{"compound": "GaB₄P₄Sb", "space_group": "I4̄", "method": "hybrid DFT (HSE06)", "calculated E_g (direct) [eV]": 2.388}
{"compound": "GaZr₂C", "space_group": "R3m", "method": "WC", "N(E) within ~0.2 eV of E_F [states/eV per atom]": 0.376, "mean Fermi velocity ⟨v_F⟩ [10⁵ m/s]": 4.591}
{"compound": "B₂NP", "space_group": "Pmn2₁", "method": "DFT (PBEsol)", "formation energy per atom [eV atom⁻¹]": -0.42}
{"compound": "lanthanum aluminate", "space_group": "P6₃/mmc", "method": "hybrid DFT (HSE06)", "V/N [A^3/atom]": 13.5, "experiment": "LaAlO3 (Pm-3m): volume 11.08 Å³/atom (diffraction)"}